First-principles data

| Formula | Symmetry | Case | Method | Remark | Result | measured |
|---|---|---|---|---|---|---|
| rhombohedral GdOH | R-3m | - | DD-r²SCANH | - | magnetic moment per atom 2.33 μB per atom | - |
| trigonal Mg2Hg6S5Se3 | P3m1 | +2.4% biaxial strain in the (11-20) plane | MACE-MPA-0+D3(BJ) (machine-learned potential) | - | elastic strain energy 6.269 meV/atom; mean in-plane stress σ_∥ (positive = tensile) 1.644 GPa | - |
| hexagonal SrGa2 | P6/mmm | +4.5% uniaxial strain along [1-100], other dimensions held | LAK | - | density of states within about 0.2 eV of the Fermi energy 0.450 states/eV per atom; mean Fermi speed 5.393 10⁵ m/s; uniaxial stress (+ tensile, − compressive) 4.546 GPa | - |
| cubic CsYbF3 | Pm-3m | - | DFT-PBEsol | doubtful: two programs disagree under PBEsol | formation energy -3.72 eV atom⁻¹ | - |
| rhombohedral La4ZnAg2Ga | R-3m | - | DFT-PBEsol | - | formation energy -0.31 eV atom⁻¹ | - |
| NaCl-type CsF | - | - | DFT (LDA) | - | atomic volume 24.6 Å^3/atom | volume 27.11 Å³/atom (diffraction) |
| LiLa2TaO6 | P21/c | - | revPBE0 | doubtful: the step to a band edge, which was taken from another method's bands, may not hold here | computed band gap 6.50 eV | - |
| triclinic C5H10N10O2 | P-1 | at 0.5 GPa | HSE06+D3 | - | maximum distance from H to its first-shell neighbors 1.092 angstrom; ΔV/V_0 -3.976 % | - |